{"compound": "L12 LuAl3", "space_group": "#221", "method": "DFT (PBEsol)", "density [g/cm^3]": 5.944, "mean nearest-neighbour distance [Å]": 2.935, "unit-cell parameter a [Å]": 4.150, "mean distance d_avg of the 12 nearest atoms from the Al site [Å]": 2.935, "experimental value": "a = 4.19 Å"}
{"compound": "chalcopyrite Ga2PAs", "space_group": "#122", "method": "DFT (PBEsol)", "density [g/cm^3]": 4.779, "mean nearest-neighbour distance [Å]": 2.381, "unit-cell parameter a [Å]": 5.547, "c [Å]": 11.08, "mean distance d_avg of the 4 nearest atoms from the Ga site [Å]": 2.402}
{"compound": "2H-YCuO2", "space_group": "#194", "method": "DFT (PBEsol)", "density [g/cm^3]": 5.082, "mean nearest-neighbour distance [Å]": 1.921, "unit-cell parameter a [Å]": 3.512, "c [Å]": 11.29, "mean distance d_avg of the 2 nearest atoms from the Cu site [Å]": 1.806, "experimental value": "a = 3.522, c = 11.42 Å (powder)"}
{"compound": "SnCu2 intermetallic", "space_group": "#139", "method": "DFT (PBEsol)", "density [g/cm^3]": 8.944, "mean nearest-neighbour distance [Å]": 2.603, "unit-cell parameter a [Å]": 3.391, "c [Å]": 7.939, "mean distance d_avg of the 10 nearest atoms from the Sn site [Å]": 2.728}
{"compound": "WSiC2", "space_group": "#186", "method": "DFT (r2SCAN)", "density [g/cm^3]": 8.417, "mean nearest-neighbour distance [Å]": 1.931, "unit-cell parameter a [Å]": 3.097, "c [Å]": 11.21, "mean distance d_avg of the 4 nearest atoms from the W site [Å]": 2.053}
{"compound": "ScCdGe (scandium cadmium germanide)", "space_group": "#186", "method": "DFT (r2SCAN)", "density [g/cm^3]": 6.472, "mean nearest-neighbour distance [Å]": 2.796, "unit-cell parameter a [Å]": 4.583, "c [Å]": 6.489, "mean distance d_avg of the 7 nearest atoms from the Cd site [Å]": 2.906}
{"compound": "rock-salt PbSe", "space_group": "Fm-3m", "system": "-0.8% biaxial strain in the (001) plane", "method": "DFT (PBEsol)", "density [g/cm^3]": 8.509, "mean nearest-neighbour distance [Å]": 3.024, "shortest Pb–neighbor distance in the first coordination shell [Å]": 3.024, "maximum distance from Pb to its first-shell neighbors [Å]": 3.053, "strain along the (001) plane normal [%]": 0.134, "experimental value": "unstrained PbSe (rock salt, Fm-3m): density = 8.26 g/cm³"}
{"compound": "antifluorite Rb2Se", "system": "biaxial ε∥ = -1.5%, (001) plane", "method": "DFT (r2SCAN)", "density [g/cm^3]": 3.237, "mean nearest-neighbour distance [Å]": 3.466, "shortest Rb–neighbor distance in the first coordination shell [Å]": 3.466, "maximum distance from Rb to its first-shell neighbors [Å]": 3.466, "strain along the (001) plane normal [%]": 1.213, "experimental value": "unstrained Rb2Se (Fm-3m): density = 3.22 g/cm³"}
{"compound": "zinc-blende SiGe", "method": "DFT (PBEsol)", "density [g/cm^3]": 3.942, "mean nearest-neighbour distance [Å]": 2.397, "Ge–neighbour distance averaged over the 4 closest atoms [Å]": 2.397, "Si–neighbour distance averaged over the 4 closest atoms [Å]": 2.397}
{"compound": "rock-salt SrSe", "space_group": "Fm-3m", "system": "-3.6% biaxial strain in the (001) plane", "method": "DFT (PBEsol)", "density [g/cm^3]": 4.943, "mean nearest-neighbour distance [Å]": 2.989, "shortest Se–neighbor distance in the first coordination shell [Å]": 2.989, "maximum distance from Se to its first-shell neighbors [Å]": 3.132, "strain along the (001) plane normal [%]": 1.018, "experimental value": "unstrained SrSe (Fm-3m): density = 4.54 g/cm³"}
{"compound": "TaTiC2 (tantalum titanium carbide)", "space_group": "#166", "method": "DFT (PBEsol)", "density [g/cm^3]": 10.03, "mean nearest-neighbour distance [Å]": 2.181, "unit-cell parameter a [Å]": 3.097, "c [Å]": 15.11, "mean distance d_avg of the 6 nearest atoms from the Ti site [Å]": 2.174}
{"compound": "zinc-blende AlSb", "system": "[110] axis strained uniaxially by +1.5%", "method": "DFT (PBEsol)", "density [g/cm^3]": 4.207, "mean nearest-neighbour distance [Å]": 2.666, "shortest Al–neighbor distance in the first coordination shell [Å]": 2.666, "maximum distance from Al to its first-shell neighbors [Å]": 2.677, "average transverse strain [%]": -0.394, "experimental value": "unstrained AlSb (F-43m): density = 4.26 g/cm³ (300 K)"}
{"compound": "ScAlN2 (scandium aluminum nitride)", "space_group": "#115", "method": "DFT (PBEsol)", "density [g/cm^3]": 3.378, "mean nearest-neighbour distance [Å]": 1.967, "unit-cell parameter a [Å]": 3.252, "c [Å]": 4.644, "mean distance d_avg of the 4 nearest atoms from the Sc site [Å]": 2.068}
{"compound": "Ru3Al intermetallic", "space_group": "#223", "method": "DFT (PBEsol)", "density [g/cm^3]": 9.982, "mean nearest-neighbour distance [Å]": 2.465, "unit-cell parameter a [Å]": 4.789, "mean distance d_avg of the 14 nearest atoms from the Ru site [Å]": 2.783}
{"compound": "rock-salt SnAs", "system": "[001] axis strained uniaxially by -1%", "method": "DFT (PBEsol)", "density [g/cm^3]": 6.954, "mean nearest-neighbour distance [Å]": 2.827, "shortest Sn–neighbor distance in the first coordination shell [Å]": 2.827, "maximum distance from Sn to its first-shell neighbors [Å]": 2.859, "average transverse strain [%]": 0.120}
{"compound": "TaWMoAs3 (tantalum tungsten molybdenum arsenide)", "space_group": "#156", "method": "DFT (PBEsol)", "density [g/cm^3]": 11.69, "mean nearest-neighbour distance [Å]": 2.549, "unit-cell parameter a [Å]": 3.331, "c [Å]": 10.14, "mean distance d_avg of the 6 nearest atoms from the As site [Å]": 2.560}
{"compound": "WIrGe2 (tungsten iridium germanide)", "space_group": "#225", "method": "DFT (PBEsol)", "density [g/cm^3]": 14.98, "mean nearest-neighbour distance [Å]": 2.657, "unit-cell parameter a [Å]": 6.137, "mean distance d_avg of the 8 nearest atoms from the Ir site [Å]": 2.657}
{"compound": "Cs2SnBr5Cl", "space_group": "#107", "method": "DFT (r2SCAN)", "density [g/cm^3]": 4.196, "mean nearest-neighbour distance [Å]": 2.863, "unit-cell parameter a [Å]": 7.700, "c [Å]": 10.94, "⟨dNN⟩ for Cl [Å]": 2.465, "⟨dNN⟩ for Br [Å]": 2.628}
{"compound": "ZrRu3 intermetallic", "space_group": "#221", "method": "DFT (PBEsol)", "density [g/cm^3]": 10.95, "mean nearest-neighbour distance [Å]": 2.766, "unit-cell parameter a [Å]": 3.911, "mean distance d_avg of the 12 nearest atoms from the Ru site [Å]": 2.766}
{"compound": "Mg3InC (magnesium indium carbide)", "space_group": "#221", "method": "DFT (PBEsol)", "density [g/cm^3]": 3.748, "mean nearest-neighbour distance [Å]": 2.413, "unit-cell parameter a [Å]": 4.456, "mean distance d_avg of the 2 nearest atoms from the Mg site [Å]": 2.228}
{"compound": "Rh2AlZn intermetallic", "space_group": "#123", "method": "DFT (PBEsol)", "density [g/cm^3]": 9.440, "mean nearest-neighbour distance [Å]": 2.573, "Zn–neighbour distance averaged over the 8 closest atoms [Å]": 2.573, "Al–neighbour distance averaged over the 8 closest atoms [Å]": 2.573}
{"compound": "Hf2Pd intermetallic", "space_group": "#139", "method": "DFT (PBEsol)", "density [g/cm^3]": 13.63, "mean nearest-neighbour distance [Å]": 2.852, "unit-cell parameter a [Å]": 3.254, "c [Å]": 10.66, "mean distance d_avg of the 12 nearest atoms from the Pd site [Å]": 2.986, "experimental value": "a = 3.251, c = 11.061 Å (X-ray powder diffraction)"}
{"compound": "B2 RuAl", "space_group": "#221", "method": "DFT (PBEsol)", "density [g/cm^3]": 8.065, "mean nearest-neighbour distance [Å]": 2.578, "unit-cell parameter a [Å]": 2.976, "mean distance d_avg of the 8 nearest atoms from the Ru site [Å]": 2.578, "experimental value": "density = 7.95 g/cm³ (B2), a = 2.992 Å (quoted from Fleischer et al.)"}
{"compound": "CaF2", "space_group": "Fm-3m", "system": "+1% uniaxial strain along [001]", "method": "DFT (PBEsol)", "density [g/cm^3]": 3.227, "mean nearest-neighbour distance [Å]": 2.354, "shortest Ca–neighbor distance in the first coordination shell [Å]": 2.354, "maximum distance from Ca to its first-shell neighbors [Å]": 2.354, "average transverse strain [%]": -0.222, "experimental value": "unstrained CaF2 (CaF2 type, Fm-3m): density = 3.18 g/cm³"}
{"compound": "Al2Ir intermetallic", "space_group": "#123", "method": "DFT (PBEsol)", "density [g/cm^3]": 8.078, "mean nearest-neighbour distance [Å]": 2.545, "unit-cell parameter a [Å]": 4.255, "c [Å]": 2.796, "mean distance d_avg of the 10 nearest atoms from the Ir site [Å]": 2.595}
{"compound": "NbV", "space_group": "Pm-3m", "method": "DFT (PBEsol)", "density [g/cm^3]": 7.808, "mean nearest-neighbour distance [Å]": 2.709, "unit-cell parameter a [Å]": 3.128, "mean distance d_avg of the 8 nearest atoms from the V site [Å]": 2.709}
{"compound": "B2 YZn", "space_group": "#221", "system": "biaxial ε∥ = +1%, (001) plane", "method": "DFT (PBEsol)", "density [g/cm^3]": 5.809, "mean nearest-neighbour distance [Å]": 3.060, "shortest Y–neighbor distance in the first coordination shell [Å]": 3.060, "maximum distance from Y to its first-shell neighbors [Å]": 3.060}
{"compound": "PbAs2O6", "space_group": "#162", "method": "DFT (PBEsol)", "density [g/cm^3]": 6.538, "mean nearest-neighbour distance [Å]": 1.932, "unit-cell parameter a [Å]": 4.925, "c [Å]": 5.478, "mean distance d_avg of the 6 nearest atoms from the As site [Å]": 1.857, "experimental value": "density = 6.42 g/cm³ (288 K, specific gravity 15/15 C, crystalline salt), a = 4.87, c = 5.49 Å (PbSb2O6 type)"}
{"compound": "AgIn3", "space_group": "P-6m2", "method": "DFT (PBEsol)", "density [g/cm^3]": 8.270, "mean nearest-neighbour distance [Å]": 3.020, "unit-cell parameter a [Å]": 3.218, "c [Å]": 10.12, "mean distance d_avg of the 12 nearest atoms from the In site [Å]": 3.212}
{"compound": "Hf2Si (hafnium silicide)", "space_group": "#140", "method": "DFT (PBEsol)", "density [g/cm^3]": 11.73, "mean nearest-neighbour distance [Å]": 2.706, "unit-cell parameter a [Å]": 6.507, "c [Å]": 5.150, "mean distance d_avg of the 10 nearest atoms from the Si site [Å]": 2.732, "experimental value": "density = 11.7 g/cm³ (C16, X-ray density), a = 6.553, c = 5.186 Å (Al2Cu type)"}
{"compound": "CaMg2Bi2", "space_group": "P-3m1", "method": "DFT (PBEsol)", "density [g/cm^3]": 5.706, "mean nearest-neighbour distance [Å]": 2.987, "unit-cell parameter a [Å]": 4.734, "c [Å]": 7.598, "mean distance d_avg of the 7 nearest atoms from the Bi site [Å]": 3.078, "experimental value": "density = 5.8 g/cm³ (Al2CaSi2 type, direct density measurement), a = 4.733, c = 7.678 Å (CaAl2Si2 type, trigonal, 300 K, neutron powder diffraction)"}
{"compound": "HfWNbC3 (hafnium tungsten niobium carbide)", "space_group": "#156", "method": "DFT (PBEsol)", "density [g/cm^3]": 12.28, "mean nearest-neighbour distance [Å]": 2.212, "unit-cell parameter a [Å]": 3.154, "c [Å]": 7.710, "mean distance d_avg of the 6 nearest atoms from the Nb site [Å]": 2.232}